We ran DFT-r2SCAN on triclinic CaV2P4O14 in #2 and found that its magnetic moment is 0.2 μB per atom. When β-tin nitride is calculated with MACE-MPA-0 (machine-learned potential), the elastic tensor component C44 is 27.90 GPa. When monoclinic Na2H2AsCl in #6 is calculated with DFT-PBE, the atomic volume is 21 A^3/atom. When InAuAl2P4 in Pmm2 is calculated with GFN1-xTB (tight binding), the lowest zone-centre optic mode frequency (negative when imaginary) is 47.43 cm^-1. We ran GW (G₀W₀@PBEsol) on cubic sodium hexafluorogallate (Na3GaF6) in #225 and found that its calculated band-gap energy is 9.7 eV. When rhombohedral In2Al3P2As3 in #160 is calculated with DFT-PBEsol, the calculated direct gap Eg,dir is 0.866 eV. When orthorhombic disilicon dinitride oxide (Si2N2O) in #36 is calculated with PBE+D3(BJ), the me* is 0.46 m_e. We ran r2SCAN+D3(BJ) on orthorhombic silicon diselenide (+1% equibiaxial strain in (100)) and found that its calculated direct gap Eg,dir is 2.347 eV. When monoclinic Sn2HfGeN4 in #8 ([100] axis strained by +2.25%, remaining dimensions unchanged) is calculated with PET-OMat-S (machine-learned potential), the strain energy is 4.120 meV per atom and the tension-positive uniaxial stress is 3.559 GPa. As measured, MgO (rocksalt, Fm-3m) at ambient pressure has a highest zone-centre phonon of 396 cm⁻¹ (single crystal, 300 K, infrared spectroscopic ellipsometry). When h-MgO in P63/mmc (at 12 GPa) is calculated with rigid-ion Morse (force field) (remark: without LO-TO splitting), the highest phonon wavenumber at q = 0 (without LO–TO splitting) is 680 cm^-1. When a nanosheet of GeBi2Te4 (biaxially strained in plane by +1%) is calculated with DFT-r2SCAN, the lowest zone-centre optic mode frequency (negative when imaginary) is -27.14 cm^-1. We ran MACE-MPA-0 (machine-learned potential) on rhombohedral KLiTa2Se6 in #146 and found that its elastic tensor component C11 is 35.74 GPa, its elastic tensor component C12 is 63.15 GPa, its elastic tensor component C13 is 26.24 GPa, its elastic tensor component C33 is 55.86 GPa and its elastic tensor component C44 is -55.75 GPa. Experimentally, InP (P63mc) has a = 4.142, c = 6.801 Å (nanostructure, X-ray diffraction). Experimentally, unstrained InP (zincblende, F-43m) has a density of 4.78 g/cm³. We ran DFT-PBEsol on wurtzite InP in P63mc (+2.4% uniaxial strain along [0001]) and found that its lattice constant a is 4.128 Å, its cell parameter along the c axis is 6.975 Å, its crystallographic density Dx is 4.704 g/cm3, its average distance from each atom to its closest neighbor is 2.550 Å, its shortest P–X distance (X in the first shell) is 2.550 Å and its longest P–neighbour distance in the first coordination sphere is 2.582 Å. When rhombohedral Zr3Co8Al in #160 (ε_[0001] = -3.6%, uniaxial) is calculated with EAM (force field), the strain energy is 11.32 meV per atom and the tension-positive uniaxial stress is -7.396 GPa. When K4PtPdF12 in R-3m is calculated with DFT-PBE, the atomic volume is 17 A^3/atom. We ran HSE06@PBE on tetragonal ZnPb3O4 in #99 (ε_[100] = +1%, uniaxial) and found that its calculated direct gap Eg,dir is 2.788 eV. When CdZn3S3Se in R3m (+1% biaxial strain in the (0001) plane) is calculated with Stillinger-Weber (force field), the atomic volume is 22 A^3/atom. We ran DFT-r2SCAN on orthorhombic cadmium stannate (Cd2SnO4) in #74 (at the lattice parameters of Zn2SnO4) and found that its average distance from each atom to its closest neighbor is 2.015 Å and its d_avg (Cd site to first-shell neighbours) is 2.112 Å. When rhombohedral InGaPBi in #160 is calculated with DFT-PBE, the elastic tensor component C33 is 88.56 GPa and the elastic tensor component C44 is 20.28 GPa. We ran SevenNet-0 (machine-learned potential) on monoclinic Ca2TeO5 in #15 and found that its B0 is 89 GPa. When CaAg in Cmcm (+0.5% biaxial strain in the (001) plane) is calculated with PBE+D3, the near-Fermi-level density of states (DOS, window half-width ≈ 0.2 eV) is 0.587 states/eV per atom and the Fermi velocity averaged over the Fermi surface is 5.559 10⁵ m/s. When Na2Zn2CSe in P4mm (+3% uniaxial strain along [110], other dimensions held) is calculated with DFT-PBEsol, the average distance from each atom to its closest neighbor is 2.446 Å, the shortest Se–X distance (X in the first shell) is 2.792 Å and the longest Se–neighbour distance in the first coordination sphere is 2.871 Å. We ran SevenNet-0 (machine-learned potential) on monoclinic CuInSSe in #9 (remark: without LO-TO splitting) and found that its highest phonon wavenumber at q = 0 (without LO–TO splitting) is 264 cm^-1. When hexagonal KCaCO3F in #187 (-3.6% biaxial strain in (0001), no Poisson relaxation) is calculated with WC, the strain energy is 18.91 meV per atom and the average in-plane stress (tensile positive) is -6.627 GPa.